Calculated properties

- GaGe2SbS5, freestanding sheet: RPBE (remark: doubtful) ionization energy 5.36 eV
- orthorhombic TaW2Co8Ni intermetallic [Pmm2]: MACE-MPA-0 (machine-learned potential) (remark: without LO-TO splitting) top optical phonon 257 cm-1
- tetragonal lead bismuth vanadium oxide (Pb2BiVO6) [P4/mmm]: DFT (PBEsol) (remark: not the ground state) density of states within about 0.2 eV of the Fermi level 0.198 states/eV per atom, spin polarisation near the Fermi level 71.22 %, largest spin moment on one atom 0.926 μB
- tetragonal lanthanum scandium tin silicide (La2Sc2SnSi) [I4mm]: DFT (r2SCAN) calculated band gap 0.00 eV
- rhombohedral Ni4AgCuSn2 intermetallic [R-3m], +1.6% biaxial strain in the (0001) plane, other dimensions held: DFT (PBE) density of states within about 0.2 eV of the Fermi level 0.586 states/eV per atom, energy relative to the unstrained cell 7.114 meV/atom, mean in-plane stress, positive in tension 4.859 GPa
- cubic calcium gold nitride (Ca2AuN) [Fm-3m], at 7.5 GPa: DFT (PBEsol) volume 17.0 Å³/atom; vs measured: Ca2AuN (Cmcm) at ambient pressure: volume 19.89 Å³/atom (diffraction)
- trigonal MgMn2SbBi [P3m1]: optB88-vdW density of states within about 0.2 eV of the Fermi level 0.989 states/eV per atom, spin polarisation near the Fermi level 5.94 %, largest spin moment on one atom 1.378 μB
- WSSe [P-6m2], P-6m2 order with 30% unlike pairs: hybrid DFT (HSE06) calculated band gap 1.35 eV; vs measured: WSSe (P3m1): optical gap 1.9 eV (film, 1 layer, 0 K, photoluminescence)
- orthorhombic gadolinium scandium oxide (GdScO3) [Pnma], -1.5% uniaxial strain along [100]: rigid-ion Morse (force field) volume 12.6 Å³/atom; vs measured: unstrained GdScO3 (Pnma): volume 12.47 Å³/atom (diffraction)
- monoclinic Pb4S2SeTe [Pm]: rev-vdW-DF2 energy of formation -0.53 eV/atom
- trigonal Mo2SSe2Te [P3m1], +1.5% biaxial strain in the (0001) plane, other dimensions held: rSCAN hole mass (harmonic mean over directions) 0.875 m_e
- trigonal HfV2C2Si [P3m1], -3.6% biaxial strain in the (0001) plane, other dimensions held: DFT (PBE) calculated band gap 0.00 eV
- monoclinic HfO2 [P21/c], -1.5% biaxial strain in the (100) plane, other dimensions held: PBE0 calculated smallest direct gap 6.385 eV; vs measured: unstrained HfO2 (monoclinic, P21/c): smallest direct gap 5.61 eV (powder, 300 K, diffuse reflectance)
- trigonal TaSnS2Se2 [P3m1]: DFT-LDA density of states within about 0.2 eV of the Fermi level 0.493 states/eV per atom
- rhombohedral bismuth iron aluminum oxide (Bi2FeAlO6) [R-3], -1% biaxial strain in the (0001) plane: DFT (PBE) (remark: doubtful) hole mass (harmonic mean over directions) 3.661 m_e
- HfZrSi2O8 [C2/m]: DFT (PBE) (remark: doubtful: it includes the strain energy of another functional's geometry) energy of formation -2.92 eV/atom
- tetragonal Sc2Ni2Sn intermetallic [P4/mbm]: LDA (VWN) density of states within about 0.2 eV of the Fermi level 0.660 states/eV per atom
- TiMo2ReS8 [P3m1]: RPBE (remark: doubtful) density of states within about 0.4 eV of the Fermi level 0.294 states/eV per atom, spin polarisation near the Fermi level 18.33 %
- cubic YHg intermetallic [Pm-3m], +2% biaxial strain in the (001) plane: vdW-DF-cx density of states within about 0.2 eV of the Fermi level 1.136 states/eV per atom, mean Fermi velocity 3.175 10⁵ m/s, energy relative to the unstrained cell 5.054 meV/atom, mean in-plane stress, positive in tension 1.383 GPa
- CrAsSe4, freestanding sheet, -1.5% biaxial strain in its plane: HSEsol calculated band gap 0.00 eV
- SiGe3 [P-4m2], -3% biaxial strain in the (001) plane: hybrid DFT (HSE06) calculated smallest direct gap 1.347 eV
- rhombohedral Mg2Ni3Ga intermetallic [R-3m], +1.5% uniaxial strain along [1-100]: DFT (PBEsol) density of states within about 0.2 eV of the Fermi level 0.468 states/eV per atom, energy relative to the unstrained cell 1.569 meV/atom, uniaxial stress, positive in tension 2.617 GPa
- epsilon-FeSi [P213], -1% biaxial strain in the (111) plane: PET-MAD-S 1.6 (machine-learned potential) energy relative to the unstrained cell 3.011 meV/atom, mean in-plane stress, positive in tension -4.660 GPa
- orthorhombic lead scandium tantalum oxide (Pb2ScTaO6) [Amm2]: MACE-MPA-0 (machine-learned potential) bulk modulus 104 GPa
- Sn2Si5Ge [P3m1], +1% uniaxial strain along [11-20], other dimensions held: DFT (r2SCAN) mean distance to the nearest neighbour 2.455 Å, shortest distance from Si to its first shell of neighbours 2.386 Å, longest distance from Si to its first shell of neighbours 2.605 Å
- trigonal In3NSb2 [P3m1]: DFT (PBE) volume 29.7 Å³/atom
- Hg6SSe3Te2 [P3m1]: Stillinger-Weber (force field) bulk modulus 49 GPa
- orthorhombic Ga4AlAs4Sb [Imm2], -3.6% uniaxial strain along [001]: DFT (PBE) longest distance from Sb to its first shell of neighbours 2.618 Å, mean transverse strain 1.159 %
- marcasite RuP2: HSE06@PBE calculated band gap 1.12 eV; vs measured: band gap 1.0 eV (powder, 300 K, handbook value)
- orthorhombic HfTiGe2Si2 [F222], +1.2% biaxial strain in the (001) plane: PET-OMAD-S (machine-learned potential) volume 16.0 Å³/atom
- tetragonal CoSbO4 [I-4m2], -0.8% biaxial strain in the (100) plane: DFT (PBE) density of states within about 0.2 eV of the Fermi level 0.360 states/eV per atom, spin polarisation near the Fermi level -52.03 %, energy relative to the unstrained cell 1.810 meV/atom, mean in-plane stress, positive in tension -2.719 GPa
- hexagonal tin carbide (SnC) [P63mc]: DFT (PBEsol) hole mass (harmonic mean over directions) 0.223 m_e